| crystal | space group | system | functional | remark | result | measured |
|---|---|---|---|---|---|---|
| Mg2SiO4 | Cmc21 | Co substituting for Mg (6-fold site), 12.5% Co | PBE0 | - | calculated largest spacing between adjacent energy levels near the Fermi level 5.415 eV; calculated energy gap between occupied and unoccupied states 5.415 eV; M_tot per cell 3 μ_B; largest atomic spin magnetic moment 2.687 μ_B | undoped Mg2SiO4 (Pnma): optical gap 8.4 eV (optical absorption and reflectivity) |
| RbLi2BiCl6 | R-3 | (11-20) surface, 13.1 Å film | BLYP+D3(BJ) | doubtful: the cells may differ in a second way, such as a distortion that only some of them made, so their differences needn't come from the stated change | electron affinity χ 3.4 eV | - |
| CuAgCd4Ga2Se8 | No. 6 | - | PET-OMAD-S+D3(BJ) (machine-learned potential) | - | average volume per atom 25 Å^3/atom | - |
| Ta-Co compound Ta6Co7 | No. 166 | cobalt-site nickel (6-fold site), 1 out of 28 | HSE | - | average DOS within approximately ±0.4 eV of the Fermi level 0.565 states/eV per atom | - |
| Ti-Ta-Nb compound Ti2TaNb8 | - | (001)-oriented film, roughly 12 angstroms thick, using the ordered phase's crystallographic axes, outermost niobium atoms replaced by zirconium | r²SCAN | - | average DOS within approximately ±0.2 eV of the Fermi level 1.368 states/eV per atom | - |
| titanium vanadium silicide (TiVSi4) | No. 12 | (001) surface, t_film = 21.2 Å | r²SCAN | - | WF 4.3 eV | - |
| Ta-Mn compound Ta2Mn | No. 139 | - | MACE-MPA-0 (machine-learned potential) | - | shear modulus (VRH average) 97.16 GPa; VRH-averaged elastic modulus E 259.7 GPa; c11 414.9 GPa; c12 228.7 GPa; c13 178.0 GPa; c33 389.8 GPa | - |
| zirconium gallium nitride (Zr2GaN) | No. 166 | - | HSE | - | average DOS within approximately ±0.4 eV of the Fermi level 0.313 states/eV per atom; shear modulus (VRH average) 90.58 GPa; VRH-averaged elastic modulus E 227.4 GPa; Hill-averaged Poisson ratio 0.255; vL (polycrystal) 6.306 km s⁻¹; vt (polycrystal) 3.616 km s⁻¹ | - |
| Pb5SSe2Te2 | Imm2 | (010) surface, 9.3 Å film | HSE | - | ionization potential (IP) 4.7 eV | - |
| Ba4Pd3 | I-43d | neutral Ba interstitial, 28-atom cell, Ba-rich | BEEF-vdW | doubtful: it includes the strain energy of another functional's geometry | formation energy 2.6 eV | - |
| thallium copper bismuth chloride (TlCuBiCl6) | No. 5 | (100) surface, t_film = 10.4 Å | GGA-PBEsol | - | surface energy γ 0.2 J/m^2 | - |
| Rh-Pd-Sn compound Rh2PdSn | No. 139 | - | r2SCAN+rVV10 | doubtful: it includes the strain energy of another functional's geometry | heat of formation -0.3 eV atom⁻¹ | - |
| cadmium mercury telluride (CdHg2Te3) | No. 22 | - | GGA-PBEsol | without LO-TO splitting | highest optical phonon frequency at Γ 122 1/cm | - |
| Hf4CN3 | No. 123 | (110) surface, t_film = 4.5 Å | r²SCAN | doubtful | average DOS within approximately ±0.2 eV of the Fermi level 0.448 states/eV per atom | - |
| Co-Pt compound CoPt | No. 160 | - | r²SCAN | - | magnetization M 1.1 Bohr magnetons per atom | CoPt (P4/mmm): saturation moment per atom 1.2 μB (magnetization) |
| yttrium iron germanide (YFe4Ge2) | No. 136 | - | PBEsol+DMFT | - | maximum PM-phase persistent d-shell moment 0.813 μ_B; highest instantaneous on-site magnetic moment of the d electrons 1.950 μ_B; quasi-particle mass in units of the bare band mass 2.130 | - |